DFT results

crystal & space group & system & observed & method & remark & result \\
\hline
kesterite CZGeS & - & Sn$_{\mathrm{Zn}}$, site fraction 1/5 & undoped Cu2ZnGeS4 (I-4): band gap = 2.11 eV (10 K, optical transmission) & HSE12 & - & calculated widest gap near the Fermi level 1.622 eV; calculated gap between filled and empty levels 1.622 eV \\
Y2ScAlO6 & P21/c & (010) surface, 11.1 Å film & - & MACE-MPA-0 (machine-learned potential) & - & surface energy 1.20 J/m² \\
HfFePtAl intermetallic & No. 216 & Zn$_{\mathrm{Al}}$, site fraction 1/8 & - & HSE06 & doubtful & substitution energy -1.23 eV \\
Ni$_6$ZnGa$_8$ intermetallic & No. 148 & (0001) slab, film thickness 9.7 Å & - & r²SCAN+rVV10 & doubtful: it includes the strain energy of another functional's geometry & surface energy 1.79 J/m² \\
Y$_3$Fe$_4$Ga$_4$ intermetallic & No. 121 & V$_{\mathrm{Ga}}^{0}$, 33-atom simulation cell, with respect to the elemental phases & - & r2SCAN & doubtful: the cells may differ in a second way, such as a distortion that only some of them made, so their differences needn't come from the stated change & formation energy 1.80 eV \\
Cu$_2$HfP$_2$ (copper hafnium phosphide) & No. 164 & - & - & PBEsol & - & density of states within about 0.2 eV of the Fermi level 0.131 states/eV per atom \\
BaTa2Se3S3 & Cm & - & - & r2SCAN & - & formation energy -1.22 eV per atom \\
Heusler GaNi$_2$Sc & - & V$_{\mathrm{Ni}}^{0}$, 32-atom simulation cell, with respect to the elemental phases & - & optPBE-vdW & - & formation energy 0.53 eV \\
Fe$_3$Ni$_4$Ga intermetallic & No. 139 & - & - & SevenNet-l3i5 (machine-learned potential) & without LO-TO splitting & highest zone-center phonon 261 cm⁻¹ \\
Pt$_5$Cu$_7$ intermetallic & No. 65 & - & - & r²SCAN+rVV10 & - & calculated band gap 0.00 eV \\
Zr$_3$HfC$_2$N$_2$ & No. 12 & - & - & r2SCAN & - & volume 12.4 Å³ per atom \\
RhAsS & P213 & (110) surface, 8.1 Å film & - & r²SCAN+D3(BJ)-ATM & - & surface energy 1.87 J/m² \\
Cu$_4$Al intermetallic & - & (110)-cut slab, ~12 Å thick ({210} of the parent cubic lattice) & - & HSE06 & - & work function 4.14 eV \\
PtNi2Al3 & Pmmm & In substituting for Al (next to 6 Al, 6 Ni and 2 Pt), 1 in 12 & - & HSE06 & - & density of states within about 0.4 eV of the Fermi level 0.290 states/eV per atom \\
PtCu3 & I4/mmm & (100) surface, 7.4 Å film & - & PBEsol & - & work function 4.97 eV \\
Mn$_6$Co$_5$Ni intermetallic & No. 71 & (001) slab, film thickness 6.0 Å & - & r2SCAN & - & mean distance to the nearest neighbour 2.462 Å; distance between the film's outermost nuclei 4.188 Å; shortest distance between two atoms 2.453 Å \\